Computed values

bismuth telluride (R-3m, no. 166), ultrathin sheet, 1L nanosheet by PBEsol+D3(BJ) → ionization potential 5.2 eV [expt.: Bi2Te3 (R-3m): ionisation energy = 5.3 eV (photoemission threshold)]
indium monotelluride (P-6m2, no. 187), ultrathin sheet, layer count 2 by HSE06+D3(BJ) (remark: doubtful) → ionization potential 5.4 eV
SnSi2Ge3(11-20) surface (P3m1, no. 156), 6.1-Å-thick slab passivated with hydrogen by WC → ionization potential 4.7 eV
tantalum pentoxide(010) surface (Pmmn, no. 59), d_slab = 19.5 Å by PBE → ionization potential 5.5 eV
SnPb2Se2Te(010) surface (Imm2, no. 44), d_slab = 6.2 Å by PBE → ionization potential 4.1 eV
Mg4Se3Te(010) surface (Cm, no. 8), d_slab = 4.3 Å by LDA → ionization potential 6.3 eV
beta-tellurium trioxide(11-20) surface, d_slab = 12.6 Å by PBE+D4 → ionization potential 8.6 eV
Pb4SnSeTe4 (R3m), (11-20) surface, 4.5 Å film by PBEsol → ionization potential 4.7 eV
2H-gallium(II) sulfide, ultrathin sheet, layer count 2 by PBEsol+D3(BJ) → ionization potential 5.9 eV [expt.: GaS (P63/mmc): ionisation energy = 6.5 eV (ultraviolet photoemission in ultrahigh vacuum)]
diamond (carbon), (110) surface plane, 5.0-Å-thick slab passivated with hydrogen by BLYP → ionization potential 3.6 eV
beta-gallium oxide(100) surface (C2/m, no. 12), d_slab = 6.1 Å by PW91 → ionization potential 7.1 eV
AlGaAsSb(11-20) surface (P3m1, no. 156), d_slab = 8.4 Å by PBEsol → ionization potential 5.1 eV
AlSc2N3, (10-10)-oriented slab, slab thickness ca. 8 Å, Miller indices {211} in the underlying cubic lattice, Ga substitution at the outermost Sc positions by HSE06 → ionization potential 5.8 eV
Al5GaN6, (10-10)-oriented slab, ~9 Å slab cut parallel to the {11-20} planes of the hexagonal parent structure by optB88-vdW → ionization potential 6.0 eV
PtHfSSe3 (Pm, no. 6), ultrathin sheet, 1L nanosheet by PBE+D3(BJ) (remark: doubtful) → ionization potential 5.3 eV
GaInS3(11-20) surface (R3c, no. 161), d_slab = 6.4 Å by HSE06@PBE → ionization potential 6.9 eV
LiNbO3-type lithium tantalate(11-20) surface, d_slab = 5.1 Å by HSE06@PBE → ionization potential 7.5 eV
zinc-blende aluminum antimonide(110) surface, d_slab = 11.0 Å by rSCAN → ionization potential 5.1 eV [expt.: ionisation energy = 5.15 eV (single crystal, (110) face, photoelectric threshold)]
SnBaS2(010) surface (P21/c, no. 14), d_slab = 6.0 Å by HSE06@PBE → ionization potential 4.4 eV
Sn2SiGeSe2S6, ultrathin sheet by PBE → ionization potential 6.2 eV
Ge2Sb2Te5 (Cm), (010) surface, 12.0 Å film by LDA → ionization potential 4.8 eV
Al2CaSi2, (11-20)-oriented slab, ~8 Å thick, outermost Ca replaced by Mg by PBEsol → ionization potential 4.2 eV
GaCuBaP2(100) surface (I-4m2, no. 119), d_slab = 7.9 Å by PBE → ionization potential 3.6 eV
Sb4SeTe5 (P2/m, no. 10), ultrathin sheet, layer count 2 by RPBE+D3 → ionization potential 4.5 eV
SnZnS2 (R3m, no. 160), ultrathin sheet, 1L nanosheet by PBE0@PBE (remark: doubtful) → ionization potential 6.9 eV
hexagonal lanthanum oxysulfide(11-20) surface, d_slab = 4.1 Å by PBE → ionization potential 4.6 eV
ZnCdSSe(11-20) surface (P3m1, no. 156), d_slab = 8.2 Å by PBEsol → ionization potential 5.9 eV
Sn2GeSSe5 (Cm), sheet, 3 layers by LDA (remark: doubtful) → ionization potential 6.1 eV
ZnMgO2(11-20) surface (P3m1, no. 156), d_slab = 9.9 Å by PBE → ionization potential 5.7 eV
RbSbF6 (R-3), (11-20) surface, 11.6 Å film by HSEsol → ionization potential 11.5 eV
Li2Zn2PAs (R3m), (11-20) surface, 8.3 Å film by HSE06 → ionization potential 4.5 eV
BiSbSeTe2 (R3m), sheet, 3 layers by PBE+D3(BJ) (remark: doubtful) → ionization potential 5.4 eV